{"formula": "MoSSe", "case": "nanosheet, uniaxial strain of +1.6% in the sheet plane, transverse to the shortest primitive vector", "xc": "DFT-LDA", "remark": "doubtful", "average electron effective mass [mₑ]": 0.50}
{"formula": "alpha-magnesium hydride", "xc": "vdW-DF-C09", "average electron effective mass [mₑ]": 0.47}
{"formula": "gallium lutetium oxide (GaLuO3)", "sg": "Cm", "xc": "vdW-DF-cx", "remark": "doubtful: the cells may differ in a second way, such as a distortion that only some of them made, so their differences needn't come from the stated change", "average electron effective mass [mₑ]": 0.32}
{"formula": "beryllium cadmium magnesium selenide (BeCd2MgSe4)", "sg": "Pmm2", "xc": "GGA-PBEsol", "average electron effective mass [mₑ]": 0.13}
{"formula": "HfSn2S5Se", "sg": "P3m1", "xc": "rev-vdW-DF2", "average electron effective mass [mₑ]": 0.47}
{"formula": "PbSi4C5", "sg": "R3m", "xc": "RPBE", "average electron effective mass [mₑ]": 0.38}
{"formula": "orthorhombic tridymite (silica)", "sg": "C2221", "xc": "PBE+U", "average electron effective mass [mₑ]": 2.73, "measured": "SiO2 (amorphous): electron mass = 0.5 m_e (film, tunnelling effective mass, thermally grown thin oxide, Fowler-Nordheim tunnelling)"}
{"formula": "magnesium zinc selenide (MgZnSe2)", "sg": "Cm", "xc": "PBE+D4", "average electron effective mass [mₑ]": 0.14}
{"formula": "lead hafnium tin oxide (Pb2HfSnO6)", "sg": "P4/mmm", "case": "at a pressure of 5 GPa", "xc": "mBJ", "average electron effective mass [mₑ]": 0.34}
{"formula": "Ge3Si3N8", "sg": "Pm", "case": "+1.5% [100]/[010] shear strain", "xc": "GGA-PBE", "average electron effective mass [mₑ]": 0.40}
{"formula": "W3MoTe8", "sg": "P-6m2", "xc": "DFT-LDA", "average electron effective mass [mₑ]": 0.47}
{"formula": "yttrium scandium gallium nitride (YScGaN3)", "sg": "Imm2", "xc": "GGA-PBE", "average electron effective mass [mₑ]": 0.35}
{"formula": "GaBN2", "sg": "P-62m", "case": "at a pressure of 0.5 GPa", "xc": "DFT-LDA", "average electron effective mass [mₑ]": 0.34}
{"formula": "Zn2SSe", "sg": "Cm", "case": "(100)-plane biaxial strain: +1%, cell clamped out of plane", "xc": "r²SCAN", "average electron effective mass [mₑ]": 0.16}
{"formula": "calcium strontium titanium oxide (CaSrTi2O6)", "sg": "Amm2", "case": "-3% (001) biaxial strain", "xc": "GGA-PBEsol", "average electron effective mass [mₑ]": 0.61}
{"formula": "magnesium zinc oxide (MgZn7O8)", "sg": "Pm", "xc": "GGA-PBEsol", "average electron effective mass [mₑ]": 0.17}
{"formula": "indium gallium oxide (InGaO3)", "sg": "Cm", "case": "uniaxial strain ε = +2% along [010]", "xc": "GGA-PBEsol", "average electron effective mass [mₑ]": 0.18}
{"formula": "strontium lanthanum niobium oxide (Sr2LaNbO6)", "sg": "Pmm2", "xc": "GGA-PBEsol", "average electron effective mass [mₑ]": 0.55}
{"formula": "rock-salt cesium chloride", "sg": "Fm-3m", "xc": "LAK", "average electron effective mass [mₑ]": 0.42}
{"formula": "strontium zinc phosphide (SrZn2P2)", "sg": "P-3m1", "xc": "GGA-PBEsol", "average electron effective mass [mₑ]": 0.32}
{"formula": "Bi2O2Se", "sg": "I4/mmm", "case": "at 3 GPa", "xc": "DFT-LDA", "average electron effective mass [mₑ]": 0.16, "measured": "Bi2O2Se (body-centred tetragonal, I4/mmm) at ambient pressure: electron mass = 0.14 m_e (single crystal, in the basal plane, 10 K, ARPES)"}
{"formula": "Ge3Si11", "sg": "R3m", "case": "uniaxial strain ε = -1% along [0001]", "xc": "GGA-PBEsol", "remark": "doubtful: the gap is so narrow that the bands may be inverted", "average electron effective mass [mₑ]": 0.28}
{"formula": "GaAlSc2Cd2O8", "sg": "Pm", "xc": "GGA-PBE", "average electron effective mass [mₑ]": 0.39}
{"formula": "WMoS4", "sg": "Pm", "case": "+1.5% biaxial strain in the (001) plane", "xc": "GFN1-xTB (tight binding)", "remark": "doubtful", "average electron effective mass [mₑ]": 0.70}